DFT results

compound	symmetry	system	expt.	method	remark	computed band gap [eV]
Ag2Ba2In	No. 71	-	-	r²SCAN	-	0.0
CsGdSSe	No. 10	1 + 1 superlattice	-	HSE12s	-	2.4
BaLaNO	No. 160	-	-	HSE06	-	1.9
rock-salt CdS	-	-	CdS (wurtzite, zincblende): band gap = 2.42 eV (300 K, direct)	PBEsol	doubtful: the gap is so narrow that the bands may be crossed or inverted	0.1
O2Ti	No. 141	-	O2Ti (phase not stated): band gap = 3.0 eV (bulk)	GLLB-SC	-	5.7
CaGeNiPdSi	No. 129	1 + 1 superlattice	-	HSE06	-	0.0
HfSe4V	No. 164	2 + 2 superlattice	-	HSE06+D3(BJ)	-	0.0
Se2Ti	No. 166	-	Se2Ti (1T, normal state (1x1x1), P-3m1): band gap = 0.08 eV (300 K, ARPES)	r²SCAN+rVV10	-	0.0
BiO4Ta	No. 13	-	BiO4Ta (phase not stated): band gap = 2.6 eV	HSE06	-	3.9
Zr6Ga2CN	C2/m	1 + 1 superlattice	-	LDA	-	0.0
cubic Al3Ti	-	-	Al3Ti (phase not stated): band gap = 0 eV (metallic, no gap)	r²SCAN+SOC	-	0.0
Al3Ru2	No. 139	-	-	HSE06	-	0.0